## Si5C3Ge2 (I-4m2)
DFT-LDA results
average DOS within approximately ±0.2 eV of the Fermi level: 0.219 states/eV per atom

## WMo3S8 (P-6m2), -2% biaxial strain in the (0001) plane
GFN1-xTB (tight binding) results
remark: doubtful: it relaxed to a cell whose proportions differ from the given one's by over 8%
mean atomic volume: 17 Å3/atom

## Ga<sub>2</sub>SiO<sub>5</sub> (Pnma, orthorhombic)
DFT (PBEsol) results
directionally averaged hole effective mass (harmonic mean): 3.073 m₀

## zinc(II) oxide (ZnO), free-standing 2D crystal, +3% biaxial strain in its plane
DFT (PBEsol) results
E<sub>vac</sub> − E<sub>VBM</sub>: 4.6 eV

## Fe9Pt2Pd (P4/mmm), +4.5% biaxial strain in the (100) plane
BLYP results
average DOS within approximately ±0.4 eV of the Fermi level: 0.952 states/eV per atom
spin polarization near the Fermi level: -61.67 %
maximum atom-resolved spin moment: 2.869 μB

## vanadium disulfide (VS<sub>2</sub>), free-standing 2D crystal, -1.2% biaxial strain in its plane
r2SCAN meta-GGA results
remark: doubtful
average DOS within approximately ±0.2 eV of the Fermi level: 0.338 states/eV per atom
spin polarization near the Fermi level: -10.71 %
maximum atom-resolved spin moment: 0.727 μB

## VTaP<sub>2</sub> (Imm2, orthorhombic)
MACE-MPA-0 (machine-learned potential) results
E<sub>f</sub>: -0.8 eV per atom

## SnSi<sub>3</sub>CGe<sub>3</sub> (Cm, monoclinic), -1.2% uniaxial strain along [001]
PET-MAD-S 1.6 (machine-learned potential) results
energy difference ΔE with respect to the unstrained lattice: 1.215 meV per atom
uniaxial tensile stress (negative in compression): -1.698 GPa

## AlGa3AsP3 (R3m)
r2SCAN meta-GGA results
computed VBM–CBM gap: 1.7 eV

## Au<sub>5</sub>Ba (P6/mmm, hexagonal)
MACE-MPA-0 (machine-learned potential) results
minimum optical phonon frequency ω<sub>min</sub> at the Γ point (imaginary modes negative): 41.75 cm^-1

## VWSe<sub>2</sub>Te<sub>2</sub> (P-6m2, hexagonal), no spin
LDA+U results
energy relative to the ferromagnetically initialized configuration: 257.4 meV per V atom

## CGT (CrGeTe<sub>3</sub>), free-standing 2D crystal, +2.4% biaxial strain in its plane
DFT (PBEsol) results
average nearest-neighbor distance: 2.604 Å
distance between the outermost atomic planes: 3.310 Å
shortest bond length from Te to its first coordination sphere: 2.626 Å
maximum first-shell Te–neighbour separation r<sub>max</sub>: 2.749 Å

## ordered Mg<sub>0.25</sub>Zn<sub>0.75</sub>S (P3m1, trigonal), -0.75% biaxial strain in the (0001) plane
DFT (PBEsol) results
ε<sub>zz</sub> (z normal to the (0001) plane): 0.506 %

## MoTiN<sub>2</sub> (P3m1, trigonal)
SevenNet-l3i5 (machine-learned potential) results
E<sub>f</sub>: -0.9 eV per atom

## CdO (P42/mnm)
BLYP results
remark: without LO-TO splitting
highest phonon wavenumber at q = 0 (without LO–TO splitting): 481 cm^-1
expt.: CdO (rocksalt, Fm-3m): highest zone-centre phonon 262 cm⁻¹ (infrared measurements)

## Co<sub>3</sub>Hf<sub>3</sub>Ge<sub>2</sub>Si (P-62m, hexagonal)
DFT-LDA results
computed VBM–CBM gap: 0.0 eV

## Sn<sub>3</sub>MgO<sub>4</sub> (Amm2, orthorhombic)
PET-OMat-S (machine-learned potential) results
remark: without LO-TO splitting
highest phonon wavenumber at q = 0 (without LO–TO splitting): 500 cm^-1

## HgZn5Te6 (Cm), -3% biaxial strain in the (100) plane
HSE06@PBE results
computed smallest direct gap: 1.667 eV

## GeSb<sub>2</sub>Se<sub>2</sub>Te<sub>2</sub> (R-3m, rhombohedral), at 2 GPa
DFT (PBE) results
mean atomic volume: 27 Å3/atom

## Al<sub>2</sub>GaInO<sub>6</sub> (R3, rhombohedral)
SevenNet-l3i5 (machine-learned potential) results
mean atomic volume: 10 Å3/atom

## TaTi<sub>3</sub>Si<sub>8</sub> (Cm, monoclinic), +3.6% uniaxial strain along [010]
DFT (PBEsol) results
mean atomic volume: 14 Å3/atom

## LuGa3 (Pm-3m), +4.5% uniaxial strain along [111]
DFT (PBE) results
minimum optical phonon frequency ω<sub>min</sub> at the Γ point (imaginary modes negative): 80.56 cm^-1

## tin monoselenide (SnSe), free-standing 2D crystal
DFT-LDA results
E<sub>vac</sub> − E<sub>VBM</sub>: 4.8 eV

## La2FeCoO6 (C2/c)
LAK results
maximum atom-resolved spin moment: 4.046 μB